[GFN1-xTB (tight binding)] W3NbS8 [P-6m2], under 1 GPa pressure: volume per atom = 16.7 Å³/atom
[PET-OMAD-S (machine-learned potential)] Pb3SnTe4 [P4/mmm]: volume per atom = 32.9 Å³/atom
[MACE-MPA-0 (machine-learned potential)] YScO3 [R-3c]: volume per atom = 12.8 Å³/atom
[SevenNet-0 (machine-learned potential)] NbBiSr2O6 [Amm2]: volume per atom = 24.3 Å³/atom
[PBEsol] AgCo [R-3m]: volume per atom = 13.7 Å³/atom
[MACE-MPA-0 (machine-learned potential)] C49 hafnium disilicide [Cmcm]: volume per atom = 16.1 Å³/atom [experiment: volume = 16.23 Å³/atom (diffraction)]
[r2SCAN] ordered GeS0.4Se0.6 [Immm], under 2 GPa pressure: volume per atom = 20.4 Å³/atom
[SevenNet-0+D3(BJ) (machine-learned potential)] paraelectric LiNbO3 [R-3c], at 8 GPa: volume per atom = 10.3 Å³/atom [experiment: LiNbO3 (R-3c) at ambient pressure: volume = 10.29 Å³/atom (diffraction)]
[rigid-ion Morse (force field)] ordered Zr0.5Ti0.5O2 [I-4m2], uniaxially strained by +2.4% along [110]: volume per atom = 13.0 Å³/atom
[PBE] Ti2PbBaO6 [Imm2], biaxially strained by -0.5% in the (001) plane: volume per atom = 13.2 Å³/atom
[PET-OMat-S (machine-learned potential)] ordered Sn0.5Ge0.5Se [Cm]: volume per atom = 26.1 Å³/atom
[PBEsol] wurtzite aluminium phosphide [P6_3mc]: volume per atom = 20.5 Å³/atom
[PBE] NbHf4N5 [I4/mmm]: volume per atom = 11.5 Å³/atom
[SevenNet-l3i5+D3(BJ) (machine-learned potential)] Zn2Cd3MgTe6 [P3m1], biaxially strained by -1% in the (0001) plane: volume per atom = 31.9 Å³/atom
[r2SCAN+rVV10] AlGa2PAs2 [Pm]: volume per atom = 21.8 Å³/atom
[PBE] Li3IrN [Pm-3m]: volume per atom = 11.4 Å³/atom